Simulation summary

1. tetragonal Zr₂Ag₃ [P4/nmm], (111)-oriented surface: r2SCAN+rVV10 surface energy 1.77 J/m²
2. monoclinic CuTi₂O₅ [C2/c]: r2SCAN+U largest atomic moment 0.71 μB, magnetisation 0.00 T, lead of parallel spins over the best other order -13 meV per magnetic atom
3. tetragonal vanadyl arsenate (VO(AsO₄)) [P4/n]: r2SCAN+U density 3.97 g/cm³, energy above competing phases 11 meV/atom
4. monoclinic TiTa₅C₄ [C2/m]: r2SCAN density 13.15 g/cm³, energy above competing phases 77 meV/atom, cohesive energy 8.20 eV/atom, states at Fermi level 0.30 per eV per atom
5. perovskite CaCrO₃: r2SCAN+U+rVV10 largest atomic moment 1.62 μB, magnetisation 0.00 T, lead of parallel spins over the best other order -17 meV per magnetic atom [experiment: ordered moment = 1.2 μB (perovskite, for Cr, quoted experimental value)]
6. tetragonal SrAc₂Bi₉ [P4/mmm]: r2SCAN+rVV10 bulk modulus 53 GPa
7. orthorhombic Ca₃Au₂Bi₂ [Cmmm], (041)-oriented surface: r2SCAN work function 3.44 eV
8. Hf2ReB2 [P4/mbm]: r2SCAN volume 13.0 Å³ per atom